We ran r2SCAN on Li2TiSe3 (Imm2) and found that its static relative permittivity is 8.

When Ca2Y4SO7 (R3m) is calculated with r2SCAN (remark: without LO-TO splitting), the highest phonon wavenumber at q = 0 (without LO–TO splitting) is 527 cm-1.

When Ta5Mo (C2/m) (using the V5Mo cell parameters) is calculated with HISS (remark: doubtful: it relaxed to a cell whose proportions differ from the given one's by over 8%), the calculated VBM–CBM gap is 0.0 eV.

We ran SevenNet-0 (machine-learned potential) on LiCo2IO6 (R3) (remark: doubtful: it relaxed to a cell whose proportions differ from the given one's by over 8%) and found that its GH is 24.02 GPa, its polycrystalline Young's modulus (Hill) is 65.29 GPa, its elastic stiffness coefficient c11 is 147.3 GPa, its elastic stiffness coefficient c12 is 72.24 GPa, its elastic stiffness coefficient c13 is 33.08 GPa and its elastic stiffness coefficient c33 is 132.0 GPa.

When Mg2CdSnS4 (R3m) is calculated with PET-MAD-S 1.6 (machine-learned potential) (remark: without LO-TO splitting), the highest phonon wavenumber at q = 0 (without LO–TO splitting) is 350 cm-1.

We ran HSE06 on TiAgCl6 (P-1) (remark: doubtful: it relaxed to a cell whose proportions differ from the given one's by over 8%) and found that its calculated VBM–CBM gap is 1.0 eV.

We ran PBEsol on Ta2NiAl3 (P63/mmc) (remark: without LO-TO splitting) and found that its highest phonon wavenumber at q = 0 (without LO–TO splitting) is 552 cm-1.

We ran SCAN on MgYSn2 (P4/mmm) (shear strain of +1.5% between the [001] and [110] directions) and found that its calculated VBM–CBM gap is 0.0 eV.

When HfZn2Ge (P4/mmm) is calculated with r2SCAN, the cell parameter a is 3.934 Å, the lattice constant c is 4.153 Å, the calculated density is 9.865 g/cm³ and the mean nearest-neighbor separation is 2.782 Å.

When SrGaTaSe5 (C2/c) is calculated with r2SCAN, the calculated density is 5.673 g/cm³, the mean nearest-neighbor separation is 2.510 Å, the cell parameter a is 8.636 Å, the b is 11.39 Å, the lattice constant c is 9.491 Å and the conventional unit-cell parameter β is 113.2 deg.

When AsCl2Br (P1) is calculated with LDA (remark: without LO-TO splitting), the highest phonon wavenumber at q = 0 (without LO–TO splitting) is 335 cm-1.

We ran SCAN on ordered Zr0.2Ti0.8C (I4/m) and found that its density of states within about 0.2 eV of the Fermi energy is 0.130 states/eV per atom.

When ordered In0.75Al0.25As0.75Sb0.25 (Pmm2) (pressure: 1 GPa) is calculated with LDA, the mean atomic volume is 27 Å³/atom.

We ran r2SCAN on ordered In0.25Al0.75P0.5As0.5 (P-4m2) ([110] axis strained uniaxially by -1%) and found that its cell parameter a is 3.998 Å, its lattice constant c is 11.40 Å, its calculated density is 3.713 g/cm³, its mean nearest-neighbor separation is 2.433 Å, its shortest Al nearest-neighbour distance is 2.397 Å and its maximum first-shell bond length around aluminum is 2.440 Å.

When LiMgAs (F-43m) is calculated with MS1, the calculated smallest direct gap is 2.430 eV.

When SrCuH3 (Cmc21) (at 2.5 GPa) is calculated with HISS, the calculated smallest direct gap is 2.519 eV.

When KLi2P (R-3m) is calculated with RPA@r²SCAN, the ΔEf is -0.7 eV/atom.

When VNO (P21/c) is calculated with PET-MAD-S 1.6 (machine-learned potential), the mean atomic volume is 9 Å³/atom.

When Ba2CaB2S6 (C2/m) is calculated with r2SCAN, the harmonic average of the effective mass of holes over crystal directions is 0.730 m_e.

We ran LDA on TiS2 (Cm) and found that its density of states within about 0.4 eV of the Fermi energy is 0.649 states/eV per atom.

We ran AM05 on Pd5Sn (C2/m) (+1.5% equibiaxial strain in (010)) and found that its calculated VBM–CBM gap is 0.0 eV.

We ran PBEsol on YZr2N3 (I4/mmm) (under biaxial strain of +1% in the (001) plane, other dimensions fixed) and found that its frequency of the lowest Γ-point optical mode (negative values denote imaginary frequencies) is 175.0 cm-1.

We ran r2SCAN on ZrSnS3Te (P3m1) and found that its calculated VBM–CBM gap is 0.0 eV.

When gamma-Si3N4 (Fd-3m) (+0.8% uniaxial strain along [001]) is calculated with PET-OMAD-S (machine-learned potential), the mean atomic volume is 8 Å³/atom. In the lab, unstrained Si3N4 (P63/m) shows a volume of 10.39 Å³/atom (150 K, diffraction).